Q: What does DFT-r2SCAN give for Ba₃SrTaNbS₉ in P3m1, No. 156?
A: The effective mass of electrons is 0.40 m_e.

Task: estimate the DFT-r2SCAN result for CuGa2S3Br in Cm.
Answer: effective mass of electrons 0.25 m_e

Task: estimate the MS1 result for NbNi4 in I4/m.
Answer: electronic DOS in a window of about ±0.2 eV centered on the Fermi energy 1.172 states/eV per atom

Q: What does DFT-r2SCAN give for HgGaAlS₃Se in P1, No. 1 (-3% (010) biaxial strain) (remark: without LO-TO splitting)?
A: The highest optical phonon frequency at Γ is 458 cm^-1.

Task: estimate the DFT-r2SCAN result for ordered Ga₀.₅Al₀.₅N in P3m1, No. 156 ((10-10) biaxial strain, ε_∥ = +2.4%, ε_⊥ = 0).
Answer: nearest-neighbor distance averaged over all atoms 1.933 Å, shortest Ga nearest-neighbour distance 1.957 Å and longest Ga–neighbour distance in the first coordination sphere 2.005 Å

Task: estimate the revTPSS result for HfSnO₄ in I4₁/amd, No. 141.
Answer: calculated band-gap energy 2.41 eV

Q: What does MS0 give for KBr (potassium bromide) in Cmcm, No. 63?
A: The average volume per atom is 45.2 Å3/atom.
Experiment gives KBr (Fm-3m) a volume of 35.94 Å³/atom (diffraction).

Task: estimate the r²SCAN+rVV10 result for Sr₂SiO₄ (distrontium silicate) in P2₁/m, No. 11.
Answer: average volume per atom 14.5 Å3/atom